{"formula": "cubic thallium chloride", "sg": "Fm-3m", "xc": "DFT (PBE)", "theoretical min. direct gap [eV]": 2.551, "experiment": "TlCl (Pm-3m): smallest direct gap 3.42 eV"}
{"formula": "Al3P2As", "sg": "Pmm2", "case": "+2.4% shear strain between [001] and [100]", "xc": "DFT-LDA", "theoretical min. direct gap [eV]": 1.284}
{"formula": "rhombohedral ScB4N5", "sg": "R3m", "xc": "DFT (PBE)", "theoretical min. direct gap [eV]": 2.097}
{"formula": "monoclinic Hf2SiN4", "sg": "Pm", "case": "constrained to the Ge2SiN4 lattice", "xc": "B3LYP", "theoretical min. direct gap [eV]": 2.109}
{"formula": "yavapaiite-type BaGeP2O8", "sg": "C2/m", "case": "-2% uniaxial strain along [100]", "xc": "DFT (PBE)", "theoretical min. direct gap [eV]": 4.479}
{"formula": "tetragonal Al4As3PO16", "sg": "I-4", "xc": "HSE06@PBE", "theoretical min. direct gap [eV]": 6.307}
{"formula": "monoclinic SnSiO4", "sg": "P21", "xc": "DFT (PBE)", "theoretical min. direct gap [eV]": 2.553}
{"formula": "α-quartz-type beryllium fluoride", "case": "biaxially strained by +0.75% in the (0001) plane", "xc": "HSE06@PBE", "theoretical min. direct gap [eV]": 10.81}
{"formula": "trigonal Ga3PAs2", "sg": "P3m1", "xc": "r2SCANh", "theoretical min. direct gap [eV]": 1.858}
{"formula": "tetragonal B2AsSb", "sg": "P-4m2", "case": "biaxially strained by +1% in the (001) plane", "xc": "HSE06 hybrid DFT", "theoretical min. direct gap [eV]": 1.514}
{"formula": "2H-copper indium oxide", "sg": "P63/mmc", "xc": "r2SCAN+D3(BJ)", "theoretical min. direct gap [eV]": 1.221}
{"formula": "schuetteite (Hg3SO6)", "sg": "P3121", "case": "biaxially strained by +2.4% in the (0001) plane", "xc": "HSE06@PBE", "theoretical min. direct gap [eV]": 1.880}
{"formula": "tetragonal SnSiC2", "sg": "P-4m2", "xc": "GW (G₀W₀@LDA)", "theoretical min. direct gap [eV]": 2.665}
{"formula": "rhombohedral Zn4CdS5", "sg": "R3m", "case": "ε_biax = +2.4% in the (10-10) plane, all other strains zero", "xc": "DFT (PBE)", "theoretical min. direct gap [eV]": 1.477, "experiment": "Zn4CdS5 (alloy, F-43m): band gap 3.25 eV (film, 190 nm, optical absorption)"}
{"formula": "GeSiN2O", "sg": "Cc", "case": "+2% uniaxial strain along [010]", "xc": "rVV10", "theoretical min. direct gap [eV]": 3.634}
{"formula": "monoclinic Ge3Si3N8", "sg": "C2", "case": "biaxially strained by -3% in the (100) plane", "xc": "DFT-LDA", "theoretical min. direct gap [eV]": 3.079}